Calculated properties

half-Heusler LiMgP in F-43m by PET-OMat-S+D3(BJ) (machine-learned potential) (remark: without LO-TO splitting) => highest optical phonon frequency at Γ 360 cm^-1
α-Ti, at a pressure of 5 GPa by DFT (LDA) (remark: without LO-TO splitting) => highest optical phonon frequency at Γ 238 cm^-1
Lu3PbC in Pm-3m by PET-OMAD-S (machine-learned potential) (remark: without LO-TO splitting) => highest optical phonon frequency at Γ 396 cm^-1
A15 Cr3Si by DFT-PBEsol (remark: without LO-TO splitting) => highest optical phonon frequency at Γ 427 cm^-1
rock-salt YSb in Fm-3m by DFT-PBEsol (remark: without LO-TO splitting) => highest optical phonon frequency at Γ 170 cm^-1
famatinite Ga0.75Al0.25As by DFT-PBEsol (remark: without LO-TO splitting) => highest optical phonon frequency at Γ 355 cm^-1
cubic diamond (C), (001)-plane biaxial strain: +0.8% by DFT-PBEsol (remark: without LO-TO splitting) => highest optical phonon frequency at Γ 1293 cm^-1 [observed: unstrained C (diamond, Fd-3m): highest zone-centre phonon = 1332 cm⁻¹ (single crystal, Raman)]
FeB-type TiSi by PET-OMAD-S (machine-learned potential) (remark: without LO-TO splitting) => highest optical phonon frequency at Γ 457 cm^-1
wurtzite AlSb in P63mc by PET-OMAD-S (machine-learned potential) (remark: without LO-TO splitting) => highest optical phonon frequency at Γ 318 cm^-1 [observed: AlSb (F-43m): highest zone-centre phonon = 319 cm⁻¹ (infrared reststrahlen reflectivity)]
LiAlSi in F-43m by DFT-PBEsol (remark: without LO-TO splitting) => highest optical phonon frequency at Γ 372 cm^-1
Ag2AuGe in F-43m by DFT-PBEsol (remark: without LO-TO splitting) => highest optical phonon frequency at Γ 140 cm^-1
Cu3Au-type PdCu3, (001)-plane biaxial strain: -0.8% by DFT-PBEsol (remark: without LO-TO splitting) => highest optical phonon frequency at Γ 255 cm^-1